First-principles data

Formula & Space group & Case & Functional & Remark & Result & experimental value \\
\hline
CsCl-type CsH & Pm-3m & - & MACE-MPA-0 (machine-learned potential) & - & volume 28.5 Å³ per atom & CsH (Fm-3m): volume 32.40 Å³/atom (diffraction) \\
magnesium germanium nitride (MgGeN$_2$) & P3m1, #156 & - & DFT-LDA & - & calculated lowest direct band-gap energy E$_{dir}$ 0.326 eV & MgGeN2 (Pna21): band gap 4.28 eV (film, optical transmittance) \\
ordered Ge$_{0.8}$Si$_{0.2}$ & Imma, #74 & ε$_{biax}$ = -2.25% in the (010) plane, all other strains zero & DFT (PBEsol) & - & E$_{strain}$ 13.94 meV/atom; mean biaxial stress (tension positive) -4.621 GPa & - \\
TaCr3VN5 & Cm & - & DFT (PBEsol) & - & calculated electronic band gap 0.00 eV & - \\
Bi$_2$La & Cmce, #64 & - & PET-MAD-S 1.6 (machine-learned potential) & - & volume 33.1 Å³ per atom & - \\
rutile titanium(IV) oxide & - & - & DFT (PBEsol) & - & mass per unit volume 4.274 g cm⁻³; ⟨d$_{NN}$⟩ 1.943 angstrom; a 4.594 angstrom; lattice parameter c 2.940 angstrom; ⟨d⟩ from the Ti site to its 6 NNs 1.955 angstrom & density 4260 kg/m³ (rutile, 298 K), a = 4.593, c = 2.961 Å (rutile) \\
ZrHf$_2$O$_6$ & P-3m1, #164 & - & DFT (PBE) & - & CBM effective mass 1.06 m0 & - \\
tetragonal zirconium(IV) oxide & - & under biaxial strain of -3% in the (110) plane & rigid-ion Morse (force field) & doubtful & E$_{strain}$ 49.51 meV/atom; mean biaxial stress (tension positive) -25.26 GPa & - \\
In4P3As & Cm & - & MACE-MPA-0 (machine-learned potential) & - & volume 27.3 Å³ per atom & - \\
Pb$_2$SbPO$_6$ & Fm-3m, #225 & in the Ba$_2$SbPO$_6$ lattice & PBE0@PBE & - & calculated lowest direct band-gap energy E$_{dir}$ 4.082 eV & - \\
lithium niobite (LiNbO$_2$) & P6$_3$/mmc, #194 & ε$_{biax}$ = +3% in the (0001) plane, all other strains zero & MACE-MPA-0 (machine-learned potential) & - & E$_{strain}$ 26.20 meV/atom; mean biaxial stress (tension positive) 13.19 GPa & - \\
cubic rubidium trifluorozincate & - & ε$_{biax}$ = +2% in the (110) plane, all other strains zero & r2SCAN meta-GGA & - & CBM effective mass 0.44 m0 & - \\
hafnium(III) chloride (HfCl$_3$) & P-31m, #162 & - & rev-vdW-DF2 & - & mass per unit volume 5.079 g cm⁻³; ⟨d$_{NN}$⟩ 2.509 angstrom; a 5.995 angstrom; lattice parameter c 5.985 angstrom; ⟨d⟩ from the Hf site to its 6 NNs 2.509 angstrom & - \\
alpha-bismuth iron oxide & - & - & MS2 & - & magnetization M 0.00 μ_B/atom & BiFeO3 (perovskite): saturation moment per atom 0.01 μB (in a saturating field, 5 K, weak ferromagnetism of canted antiferromagnet, epitaxial film, SQUID magnetometry) \\
PtPdTe4 & P21/c & -1.2% uniaxial strain along [001] & DFT-LDA & - & E$_{strain}$ 0.965 meV/atom; axial stress under uniaxial loading (tensile positive) -1.032 GPa & - \\
CoFe$_6$ & C2/m, #12 & ε$_{biax}$ = +1.6% in the (001) plane, all other strains zero & PET-OMat-S (machine-learned potential) & - & E$_{strain}$ 6.508 meV/atom; mean biaxial stress (tension positive) 5.629 GPa & - \\
Al$_5$Co$_2$ & C2/m, #12 & under biaxial strain of +0.8% in the (100) plane & DFT-LDA & - & volume 13.3 Å³ per atom & unstrained Al5Co2 (P63/mmc): volume 13.67 Å³/atom (diffraction) \\
Al$_9$Ta$_2$Ti & Fmmm, #69 & under biaxial strain of +0.5% in the (001) plane & PET-OMat-S (machine-learned potential) & - & E$_{strain}$ 0.727 meV/atom; mean biaxial stress (tension positive) 1.439 GPa & - \\
In$_6$P$_5$Sb & Cm, #8 & uniaxially strained by -1% along [100] & DFT (PBEsol) & - & a 18.25 angstrom; b 4.241 angstrom; lattice parameter c 8.508 angstrom; mass per unit volume 5.003 g cm⁻³; ⟨d$_{NN}$⟩ 2.562 angstrom; d$_{min}$(P–first shell) 2.533 angstrom & - \\
CaMn4O8 & R-3m & - & r2SCAN meta-GGA & - & mean density of states in a window of roughly ±0.4 eV centred on E$_F$ 0.266 states/eV per atom; near-E$_F$ spin polarization -96.26 %; maximum spin magnetic moment on a single atom 2.443 μ_B & - \\
Cu$_3$Ni$_2$ & C2/m, #12 & - & EAM (force field) & - & volume 11.6 Å³ per atom & - \\
Hg$_4$Fe$_2$Nd & Pmn2$_1$, #31 & - & DFT (PBE) & - & a 4.787 angstrom; b 18.51 angstrom; lattice parameter c 6.828 angstrom & - \\
ordered Ge$_{0.25}$Si$_{0.75}$O$_2$ & Immm, #71 & - & DFT-LDA & - & volume 8.1 Å³ per atom & - \\
ordered Hf$_{0.75}$Zr$_{0.25}$O$_2$ & Cmmm, #65 & - & WC & doubtful: it includes the strain energy of another functional's geometry & formation enthalpy -3.62 eV atom⁻¹ & - \\
TiScLa$_2$O$_6$ & Pm, #6 & - & r2SCAN meta-GGA & doubtful: it includes the strain energy of another functional's geometry & formation enthalpy -3.60 eV atom⁻¹ & - \\
InAlPAs & Cc & - & DFT (PBEsol) & - & formation enthalpy -0.35 eV atom⁻¹ & - \\
P$_2$V$_2$O$_7$ & P2$_1$/c, #14 & - & PBE+U & - & magnetization M 0.00 μ_B/atom & - \\
MoTi$_3$CN & Imm2, #44 & uniaxially strained by +1.5% along [010] & r2SCAN meta-GGA & - & d$_{max}$ from N to its first coordination shell 2.161 angstrom; strain averaged over the two transverse directions -0.299 % & - \\
AgIrW$_2$ & Pmm2, #25 & - & DFT (PBE) & - & mean density of states in a window of roughly ±0.2 eV centred on E$_F$ 0.674 states/eV per atom; average v$_F$ 3.847 10⁵ m/s & - \\
Na3PS4 & I-43m & - & PBEsol+D3 & - & volume 20.2 Å³ per atom & Na3PS4 (P-421c): volume 21.44 Å³/atom (300 K, diffraction) \\
NiCoFeRe & Pmmm, #47 & - & SevenNet-0 (machine-learned potential) & not the ground state & bulk modulus B$_0$ 250 GPa & - \\
orthorhombic tridymite (silicon(IV) oxide) & C222$_1$, #20 & uniaxially strained by +3% along [010] & Vashishta (force field) & - & E$_{strain}$ 2.086 meV/atom; axial stress under uniaxial loading (tensile positive) 1.580 GPa & - \\